## WS2 (P63/mmc), sheet, 3 layers
HSE06@PBE results
ionization energy: 5.33 eV
expt.: WS2 (R3m): ionisation energy 5.74 eV (film, 1 layer)

## MgZn7O8 (P3m1), Al substituting for Zn (site 7 of 7), 1 in 21
GGA-PBEsol results
a-axis length: 3.241 Å
unit cell dimension c: 20.74 Å
average distance from the impurity site to the 4 nearest atoms: 1.807 Å
relative variation of the volume per atom: -0.007 %

## rhombohedral HfZrC2 (11-20) (R-3m), 8.3 Å slab
GGA-PBE results
WF: 3.65 eV

## Bi4Sb2Te9, 2D sheet
GGA-PBEsol results
a-axis length: 4.304 Å
lattice parameter b: 22.44 Å
average nearest-neighbor distance: 3.036 Å
z_max − z_min of the atomic positions: 7.550 Å
average nearest-neighbor distance around Te (CN = 3): 3.077 Å

## θ-tantalum(III) nitride (11-20) (P-6m2), 5.8 Å slab
GGA-PBEsol results
specific surface energy: 3.40 J/m2

## Ge (Ia-3)
r2SCAN meta-GGA results
a-axis length: 6.964 Å
expt.: a = 6.932 Å (BC8, 298 K, metastable, recovered from high pressure, powder X-ray diffraction)

## cubic MgAg (110) (Pm-3m), 4.6 Å slab
revPBE results
calculated E_g: 0.00 eV
expt.: bulk MgAg (Pm-3m): band gap 0 eV (metallic, no gap)

## orthorhombic Na2CdSiO4 (C2221), In replacing Si, 1-in-4 replacement
SCAN results
net magnetic moment of the simulation cell (spin only): 1 μ_B
highest spin magnetic moment among all atomic sites: 0.197 μ_B

## monoclinic AlNO4 (P21)
GGA-PBEsol results
a-axis length: 4.441 Å
lattice parameter b: 7.621 Å
unit cell dimension c: 4.504 Å
volumetric mass density: 2.618 g cm⁻³
average nearest-neighbor distance: 1.431 Å
angle between the a and c axes of the conventional cell: 119.1 degrees

## common salt (001), 14.0 Å slab
HSE06@PBE results
calculated direct gap E_g,dir: 6.379 eV
expt.: bulk NaCl (Fm-3m): band gap 9.1 eV

## monoclinic TiSnS2Se2 (C2/m), 2D sheet, 1-layer
DFT-LDA results
cleavage energy E_cl: 0.22 J/m2

## orthorhombic TiMoP2 (010) (Imm2), 8.2 Å slab
r2SCAN meta-GGA results
WF: 4.65 eV

## willemite-II trisilicon tetranitride
rSCAN results
calculated maximum bandgap in the neighbourhood of the Fermi energy: 4.656 eV
calculated HOMO-LUMO energy gap ΔE_HL: 4.656 eV
expt.: Si3N4 (amorphous): band gap 5.0 eV (approximate value)

## B2 HfCo (Pm-3m)
GGA-PBEsol results
density of states within about 0.2 eV of the Fermi energy: 1.047 states/eV per atom
mean carrier speed at the Fermi energy: 3.558 10⁵ m/s
highest spin magnetic moment among all atomic sites: 0.708 μ_B

## rhombohedral Sc2SeTe2 (R-3m), 2D sheet, 2-layer stack
PBE+D2 results
density of states within about 0.2 eV of the Fermi energy: 0.106 states/eV per atom

## cubic AgPb (110) (Pm-3m), 7.8 Å slab
r2SCAN meta-GGA results
remark: doubtful: it includes the strain energy of another functional's geometry
specific surface energy: 0.50 J/m2

## orthorhombic TiRuO4 (Cmmm), Ta replacing Ti, 1-in-4 replacement
DFT-LDA results
density of states within about 0.4 eV of the Fermi energy: 0.585 states/eV per atom
DOS spin polarization near E_F: -14.52 %
net magnetic moment of the simulation cell (spin only): 3.205 μ_B
highest spin magnetic moment among all atomic sites: 0.650 μ_B

## K4AgAuSb2 (C2/m)
vdW-DF-C09 results
hole effective mass m_h* harmonically averaged over directions: 1.583 m0

## CsCl-type ruthenium monosilicide (110), 8.2 Å slab
optB88-vdW results
remark: doubtful: it includes the strain energy of another functional's geometry
specific surface energy: 1.64 J/m2

## orthorhombic NbPt2 (010) (Immm), 9.9 Å slab
GGA-PBE results
WF: 4.72 eV

## Sr6GaN5 (P63/mcm), C substituting for N (3-fold site), 1 in 10
GGA-PBE results
ΔE_sub: 2.88 eV

## monoclinic GaAl2 (C2/m)
rSCAN results
remark: doubtful: it includes the strain energy of another functional's geometry
ΔE_f: 0.06 eV per atom

## IrCu2Al3 (Cmmm), (010) surface, 18.8 Å film
optB88-vdW results
density of states within about 0.2 eV of the Fermi energy: 0.317 states/eV per atom

## rhombohedral AuAg (11-20) (R-3m), 5.8 Å slab
revPBE results
remark: doubtful: it includes the strain energy of another functional's geometry
specific surface energy: 0.74 J/m2